Simulation summary

r2SCAN predicts that the (0001) surface of lithium zinc phosphide (P6_3/mmc) has an ionization energy of 3.5 eV.
r2SCAN predicts that SrCuIn5 (P4/mmm) has a formation enthalpy of -0.2 eV per atom.
r2SCAN predicts that the (111) surface of ScAuGe (F-43m) (remark: may be polar) has a γ_surf of 1.4 J/m².
r2SCAN+rVV10 predicts that CaCd11Al12As12S12 (R3m) has a magnetic moment per atom of 0.0 μB/atom.
r2SCAN+rVV10 gives GeTa2Te6 (P21/c) a formation enthalpy of -0.2 eV per atom.
r2SCAN gives VNi5Si3 (Pnma) a maximum local magnetic moment of 1.58 μB, a μ_0M_s of 0.00 T, an absolute DOS spin polarization at EF of 0.00 % and a lowest energy among non-FM spin configurations, referenced to FM of -12 meV per magnetic atom.
r2SCAN+rVV10 gives Mg4HgO5 (I4/m) a formation enthalpy of -2.4 eV per atom.
r2SCAN predicts that Mg3VCoNi (F-43m) has a formation enthalpy of -0.1 eV per atom.
r2SCAN+rVV10 gives YMg3P3 (P-31m) an average volume per atom of 22 Å³ per atom.
r2SCAN gives MnPt2B (Cmcm) a density of 14.10 g/cc, an energy relative to competing phases of 168 meV atom⁻¹, a cohesive energy per atom of 5.52 eV per atom and a DOS at the Fermi level of 0.30 per eV per atom.
r2SCAN gives Mn3CoGe2 (P-6m2) an average volume per atom of 14 Å³ per atom.
r2SCAN predicts that Zn2HfO4 (Pbcn) has an average volume per atom of 12 Å³ per atom.
r2SCAN gives Co3NiIr5Pt (Pm) a bulk modulus K of 285 GPa.
r2SCAN+rVV10 predicts that Bi2PoTe2 (C2/m) has a bulk modulus K of 32 GPa.
r2SCAN+U gives SrZnNiO3 (P21/m) a density of 5.62 g/cc and an energy relative to competing phases of 118 meV atom⁻¹.
r2SCAN gives YScZrO5 (P-1) an energy relative to competing phases of 35 meV atom⁻¹ and a cohesive energy per atom of 7.31 eV per atom.
r2SCAN+rVV10 gives ScVMoO7 (R3m) an average volume per atom of 14 Å³ per atom.
G0W0 with the Bethe-Salpeter equation (from r2SCAN) gives δ-aluminum oxyhydroxide (Pmn2_1) a calculated optical band gap (G0W0-BSE) of 8.89 eV, an energy of the lowest-lying direct excitonic state at the G₀W₀+BSE level of 8.90 eV and a calculated excitonic binding energy entering the optical bandgap of 0.51 eV.
r2SCAN predicts that CaFeGe (P4/nmm) has a density of 4.65 g/cc, a cohesive energy per atom of 3.95 eV per atom and a DOS at the Fermi level of 0.017 per eV per atom.
BEEF-vdW predicts that Cr6CoGa3 (P4/mmm) has a magnetic moment per atom of 0.5 μB/atom.
r2SCAN predicts that AlMo3O6 (P-62m) has a density of 6.35 g/cc, an energy relative to competing phases of 368 meV atom⁻¹, a cohesive energy per atom of 5.64 eV per atom and a DOS at the Fermi level of 0.26 per eV per atom.
r2SCAN+U predicts that BaNi2Cl6 (P-31m) (remark: the magnetic order is undecided) has a magnetic moment per atom of 0.4 μB/atom.
r2SCAN+U predicts that Cu2MoO5 (C2/m) has a formation enthalpy of -1.4 eV per atom.
HSEsol gives Ba3In2P4 (C2/c) a calculated Eg of 1.8 eV.
r2SCAN gives BaSO4 (P-43m) an average volume per atom of 17 Å³ per atom. Experiment gives BaSO4 (Pnma) a volume of 14.46 Å³/atom (diffraction).
r2SCAN predicts that Rb3K3P2 (P3m1) has a density of 2.41 g/cc, an energy relative to competing phases of 2 meV atom⁻¹ and a cohesive energy per atom of 1.77 eV per atom.
r2SCAN gives CaHf5Pd (P1) an average volume per atom of 23 Å³ per atom.
r2SCAN+U predicts that Na3Ni2RuO6 (Fddd) has a formation enthalpy of -1.5 eV per atom.
r2SCAN predicts that Mg3Zn2O5 (Cmc2_1) has an average volume per atom of 12 Å³ per atom.
r2SCAN predicts that AuAlSi2 (C2/m) has an average volume per atom of 19 Å³ per atom.
r2SCAN predicts that Sc4ZrN2 (R3m) has an average volume per atom of 17 Å³ per atom.
r2SCAN+U, with Sm³⁺ and U = 5 eV gives SmAsS (Pnma) (U: 5, valence: 3) a position of the highest occupied 4f level (r2SCAN+U) of -5.7 eV and a bottom of the unoccupied 4f states (r2SCAN+U) of 0.20 eV.